Computed values

When trigonal Se (P3221) (-1% biaxial strain in the (0001) plane) is calculated with vdW-DF-cx, the cell volume per atom is 25 Å3/atom. As measured, unstrained Se (P3221) has a volume of 27.10 Å³/atom (diffraction).
We ran vdW-DF-cx on MgZnSe2 (P3m1) (-0.8% biaxial strain in the (0001) plane) and found that its cell volume per atom is 25 Å3/atom.
We ran revPBE on half-Heusler MnPtSb and found that its cell volume per atom is 21 Å3/atom. When MnPtSb (F-43m) is measured, the volume is 19.86 Å³/atom (diffraction).
We ran PBE on Sr2Pt5Cd5 intermetallic (P-6m2) and found that its cell volume per atom is 22 Å3/atom.
When the beryllium cadmium zinc telluride BeCd4Zn3Te8 (Pm) (+2% biaxial strain in the (100) plane) is calculated with PET-MAD-S 1.6 (machine-learned potential), the cell volume per atom is 32 Å3/atom.
When thallium monoiodide (P6_3/mmc) is calculated with r2SCAN+rVV10, the cell volume per atom is 53 Å3/atom. Experimentally, TlI (Pm-3m) has a volume of 36.99 Å³/atom (diffraction).
When ordered W0.5Mo0.5O3 (Cmm2) is calculated with PET-OMAD-S (machine-learned potential), the cell volume per atom is 14 Å3/atom.
When ordered Mg0.5Zn0.5O (P4/mmm) (+3% uniaxial strain along [110]) is calculated with PBE, the cell volume per atom is 10 Å3/atom.
We ran PBEsol on NiAs-type chromium monoarsenide and found that its cell volume per atom is 15 Å3/atom. Measurements on CrAs (Pnma) find a volume of 15.57 Å³/atom (diffraction).
When C2 Cd1 Mn1 O6 (R-3) is calculated with PBE+U, the cell volume per atom is 11 Å3/atom.
When SrCu2Ga (R-3m) (-0.5% uniaxial strain along [0001]) is calculated with PET-MAD-S 1.6 (machine-learned potential), the cell volume per atom is 21 Å3/atom. In experiments on unstrained SrCu2Ga (R-3m), the volume is 20.96 Å³/atom (diffraction).
When NbW intermetallic (R-3m) is calculated with PET-OMAD-S (machine-learned potential), the cell volume per atom is 17 Å3/atom.
We ran PBE+D3(BJ) on Bi2 In1 Sb1 Te6 (R3m) (-2.4% biaxial strain in the (0001) plane) and found that its cell volume per atom is 31 Å3/atom.
We ran PBE on rutile SnO2 (P42/mnm) (-1% biaxial strain in the (001) plane) and found that its cell volume per atom is 12 Å3/atom. In the lab, unstrained SnO2 (P42/mnm) shows a volume of 11.92 Å³/atom (diffraction).
When the zirconium molybdenum nitride ZrMo3N4 (P-3m1) is calculated with PET-OMat-S (machine-learned potential), the cell volume per atom is 11 Å3/atom.
When ordered Cd0.5Hg0.5Se (R3m) is calculated with PBE+D3(BJ), the cell volume per atom is 29 Å3/atom.